K4ZnSb2 [R-3m, no. 166]
functional: r2SCAN
remark: without LO-TO splitting
top optical phonon: 285 cm⁻¹

Ag3Si [Cmmm, no. 65]
functional: r2SCAN
density: 8.717 g/cm³
mean distance to the nearest neighbour: 2.812 Å
lattice constant a: 5.623 Å
lattice constant b: 8.333 Å
mean distance from the Ag site to its 12 nearest neighbours: 2.873 Å

KPbSeI [R3m, no. 160]
functional: PET-MAD-S 1.6 (machine-learned potential)
remark: without LO-TO splitting
top optical phonon: 136 cm⁻¹

Na2HgTe [Fm-3m, no. 225]
functional: PBEsol
remark: doubtful
static permittivity: 22.4

CsO [Cmce], +2.25% uniaxial strain along [010], other dimensions held
functional: PBEsol
static permittivity: 9.9

ordered Ba0.5Ca0.5Ag2Sn2 [Cmmm, no. 65]
functional: HSE12s
volume: 26.2 Å³ per atom

Au2ZnSnS4 [I-42m, no. 121], at the lattice parameters of Ag2ZnSnS4
functional: PET-OMAD-S+D3(BJ) (machine-learned potential)
remark: without LO-TO splitting
top optical phonon: 321 cm⁻¹

AgAu2Al [P6_3/mmc, no. 194]
functional: HSE06
bulk modulus: 114 GPa

Cu2PdZn4 [I4/mmm], on the lattice of Ir2PdZn4
functional: r2SCAN
mean distance to the nearest neighbour: 2.574 Å
mean distance from the Cu site to its 8 nearest neighbours: 2.574 Å

WC-type TaN
functional: r2SCAN+rVV10
density of states within about 0.4 eV of the Fermi level: 0.039 states/eV per atom

GaAlNAs [R3m]
functional: r2SCAN+SOC
volume: 16.3 Å³ per atom

Ti2WNi [Immm, no. 71]
functional: HSEsol
density of states within about 0.4 eV of the Fermi level: 0.389 states/eV per atom

Mn4Pd3Cu [P4/mmm, no. 123]
functional: PBEsol+DMFT
remark: not the ground state
largest lasting moment of a d shell in the paramagnet: 3.982 μB
largest instantaneous moment of a d shell: 4.060 μB

ZnAg [R-3m, no. 166]
functional: HSE06
theoretical band gap: 0.00 eV
experiment: ZnAg (phase not stated): band gap = 0 eV (metallic, no gap)

PbTe2 [I4/mcm], +4.5% shear strain between [110] and [001]
functional: HSE06
energy relative to the unstrained cell: 4.441 meV/atom
shear stress: 0.955 GPa

GeP [I4mm, no. 107], at the lattice parameters of SnP
functional: HSE06
theoretical band gap: 0.00 eV
experiment: unstrained GeP (C2/m): band gap = 0.9 eV